At the DFT-HSE06 level, a (111)-oriented film of Mn3Sb (ca. 9 Å thick, outermost manganese exchanged for nickel) shows a net moment of 1.69 μB/atom.
At the SevenNet-0 (machine-learned potential) level, neutral helium at an interstitial site (He(i)) in SnInAu (F-43m) (24-atom cell, μ_i = μ_i(pure element)) shows a defect formation energy of 0.38 eV.
At the WC level, neutral antisite indium on the gallium sublattice (InGa) (site 3 of 3) in ordered In0.4Ga0.6N (Cm) (periodic cell with 30 atoms) shows a calculated widest gap near the Fermi level of 0.252 eV and a calculated gap between filled and empty levels of 0.252 eV. In experiments on In0.4Ga0.6N (alloy, P63mc), the band gap is 2.05 eV (film, optical transmission).
According to DFT-HSE06, MgAg5Ga6 (C2/m) has a density of states within about 0.4 eV of the Fermi level of 0.290 states/eV per atom.
At the r2SCAN+rVV10 level, nitrogen substituting for oxygen (NO) (site 1 of 3) in Cr2GaKO8 (C2/m) (1/24 substitution) shows a net spin moment of the cell of 1 μB and a largest spin moment on one atom of 0.623 μB.
At the DFT-PBEsol level, Sc2ZrO (Cmmm) shows a density of states within about 0.4 eV of the Fermi level of 0.908 states/eV per atom.
According to DFT-PBEsol, neutral argon at an interstitial site (Ar(i)) in Cu3SrO4 (P4/mmm) (periodic cell with 32 atoms) has a density of states within about 0.4 eV of the Fermi level of 0.382 states/eV per atom, a spin polarisation near the Fermi level of 13.89 %, a net spin moment of the cell of 2.82 μB and a largest spin moment on one atom of 0.399 μB.
According to DFT-HSE06, Cs2PoI6 (Fm-3m) has a volume of 49.1 Å³/atom. Measurements on it find a volume of 45.52 Å³/atom (diffraction).